Computed values

BaIn2O4 in P21/m, No. 11 | PBEsol | volume per atom 15.6 Å³ per atom; vs measured: BaIn2O4 (P21/c): volume 14.68 Å³/atom (diffraction)
TaNbCo4Mo2 in P-4m2, +1.5% biaxial strain in the (001) plane | PET-OMat-S (machine-learned potential) | volume per atom 13.8 Å³ per atom
Au3In2Ni2Pd2 in P-1, No. 2, ordered, space group P-1, 57% unlike pairs | r²SCAN | volume per atom 15.9 Å³ per atom
C3SiTaZr5 in P3m1, No. 156 | r²SCAN | volume per atom 16.6 Å³ per atom